Within DFT (PBEsol), Na6CrFeSi2C2O14 (Pm) (remark: not the ground state) is found to have a computed band-gap energy of 0.18 eV.
Within DFT (r2SCAN), SnSSe (I212121) is found to have a heat of formation of -0.40 eV per atom.
CsClF$_6$ (R$\bar{3}$m, no. 166) was studied in DFT (PBEsol), where its cell volume per atom equals 18.1 A^3/atom.
magnesium germanium arsenide (P$\bar{4}$m2, no. 115) was studied in PET-OMat-S (machine-learned potential), where its K$_0$ equals 50 GPa.
ZrScTi$_2$Ni$_8$In$_4$ (I4/mmm, no. 139) was studied in DFT (PBEsol), where its cell volume per atom equals 14.4 A^3/atom.
Within MS-B86bl, Cs$_2$CrBr$_6$ (Fm$\bar{3}$m, no. 225) (ε = +3% along [110], all other strain components zero) is found to have a total magnetic moment per atom of 0.26 Bohr magnetons per atom.
ordered LaPd$_2$Ga$_{0.5}$Al$_{1.5}$ (P$\bar{4}$m2, no. 115) (ε = -3.6% along [001], all other strain components zero) was studied in DFT (r2SCAN) (remark: doubtful), where its energy relative to the unstrained structure equals 10.88 meV/atom.
Ag8In3Au (R3m) was studied in DFT (r2SCAN), where its mass density equals 9.839 g cm⁻³, its mean nearest-neighbour (NN) spacing equals 2.859 angstrom and its ⟨d$_{NN}$⟩ (Au site, 16-fold coordination) equals 3.225 angstrom.
Within DFT (PBEsol), BaAgLiSe$_2$ (Cmme, no. 67) is found to have a G$_{VRH}$ of 20.18 GPa, a Hill-averaged Young's modulus of 52.70 GPa, a Poisson's ratio (Hill) of 0.306, a polycrystalline P-wave velocity of 3.562 km/s and a v$_t$ (polycrystal) of 1.883 km/s.
Within PET-OMat-S (machine-learned potential), Ti4AuC2As (P-6m2) is found to have a cell volume per atom of 13.7 A^3/atom.
Within DFT (PBEsol), PdPtNi6 (P-6m2) (no spin) is found to have a computed band-gap energy of 0.00 eV.
Within DFT (r2SCAN), α-Sr$_2$VO$_4$ (I4/mmm, no. 139) (biaxial ε$_∥$ = -1.5%, (100) plane) is found to have a cell volume per atom of 12.9 A^3/atom. In the lab, unstrained Sr2VO4 (I4/mmm) shows a volume of 13.22 Å³/atom (diffraction).
SnSi$_4$O$_9$ (C2, no. 5) (at 6 GPa) was studied in hybrid DFT (HSE06), where its computed band-gap energy equals 4.39 eV.
Within PET-OMat-S (machine-learned potential), LaZr$_2$Pd$_2$ (I4/mmm, no. 139) is found to have a cell volume per atom of 23.8 A^3/atom.
Within TM, Mg$_2$Al$_2$Se$_5$ (P$\bar{3}$m1, no. 164) ([1$\bar{1}$00], [0001] shear strain component = +3%) is found to have a computed band-gap energy of 1.63 eV.
Within DFT (PBEsol), WOs$_2$Ni (P4/mmm, no. 123) is found to have a heat of formation of 0.01 eV per atom.
Within PET-OMAD-S+D3(BJ) (machine-learned potential), nitrogen (Immm, no. 71) (at 3 GPa) is found to have a cell volume per atom of 15.3 A^3/atom.
Zr$_4$NiPdGe$_2$Si$_2$ (Cm, no. 8) was studied in r2SCAN+rVV10 (remark: doubtful: it includes the strain energy of another functional's geometry), where its heat of formation equals -0.95 eV per atom.
Within DFT (r2SCAN), boron antimonide (P4$_2$/mnm, no. 136) is found to have a cell volume per atom of 19.1 A^3/atom.
HfVPt$_2$Se$_8$ (P2/m, no. 10) (FM) was studied in r2SCAN+D3(BJ)-ATM, where its DOS within ~0.4 eV of E$_F$ equals 0.357 states/eV per atom, its spin polarization ratio near the Fermi energy equals 39.97 % and its maximum site-projected spin moment equals 1.532 μ_B.
cotunnite hafnium oxide (+2% [010] uniaxial strain) was studied in DFT (r2SCAN), where its strong-absorption edge at α = 10 × 10⁴ cm⁻¹ equals 5.641 eV, its reflectance at 589 nm equals 15.79 %, its n(589 nm) equals 2.319, its extinction coefficient k at 589 nm equals 0.000, its n(193 nm) equals 3.295 and its extinction coefficient k at 193 nm equals 0.624. As measured, unstrained HfO2 (phase not stated) has a refractive index of 1.95 (infrared).
Within PBEsol+D3(BJ), ZnGaAlS4 (I-4) (+2.4% biaxial strain in the (001) plane, other dimensions held) is found to have a harmonic mean of the directional hole effective masses of 0.599 m₀.
Within r2SCAN+rVV10, CdPb2Br6 (R-3m) is found to have a mass density of 5.671 g cm⁻³, a mean nearest-neighbour (NN) spacing of 2.957 angstrom, an a-axis length of 4.216 angstrom, a c of 57.42 angstrom and a ⟨d$_{NN}$⟩ (Cd site, 6-fold coordination) of 2.833 angstrom.
Within PET-OMat-S (machine-learned potential), CsSbTe$_2$ (R3m, no. 160) is found to have an elastic tensor component C$_{44}$ of 13.67 GPa, a Poisson's ratio (Hill) of 0.286, a polycrystalline P-wave velocity of 2.675 km/s, a v$_t$ (polycrystal) of 1.465 km/s and a Debye characteristic temperature from elastic data of 141.4 K.
Within hybrid DFT (HSE06), Mg$_2$PbZnS$_4$ (Pm, no. 6) is found to have a first-shell ⟨d⟩ at the S site of 2.511 angstrom.
PdCo$_6$ (C2/m, no. 12) was studied in DFT (r2SCAN), where its heat of formation equals 0.03 eV per atom.
silver tetracyanoborate (P$\bar{4}$3m, no. 215) was studied in BLYP, where its Poisson's ratio (Hill) equals 0.444, its polycrystalline P-wave velocity equals 4.638 km/s, its v$_t$ (polycrystal) equals 1.477 km/s and its Debye characteristic temperature from elastic data equals 184.1 K.
Ga2AlSb2P (Imm2) was studied in DFT (r2SCAN), where its polycrystalline P-wave velocity equals 4.977 km/s, its v$_t$ (polycrystal) equals 2.903 km/s and its Debye characteristic temperature from elastic data equals 324.4 K.
Within hybrid DFT (HSE06), CsK2MnS4 (I-42m) is found to have a computed band-gap energy of 2.00 eV.
Within rMS-RPBEl, Ba$_2$DyBiO$_6$ (Fm$\bar{3}$m, no. 225) (at 4 GPa) is found to have a DOS within ~0.2 eV of E$_F$ of 0.338 states/eV per atom, a spin polarization ratio near the Fermi energy of -98.28 % and a maximum site-projected spin moment of 4.852 μ_B.
Within DFT (LDA), Rh$_3$Ni$_3$Ru$_2$Al$_8$ (P4/mmm, no. 123) is found to have a DOS within ~0.4 eV of E$_F$ of 0.349 states/eV per atom.
germanium disulfide (P2$_1$/c, no. 14) (constrained to the SiS$_2$ lattice) was studied in evGW@r2SCAN, where its computed minimum vertical band gap equals 3.908 eV.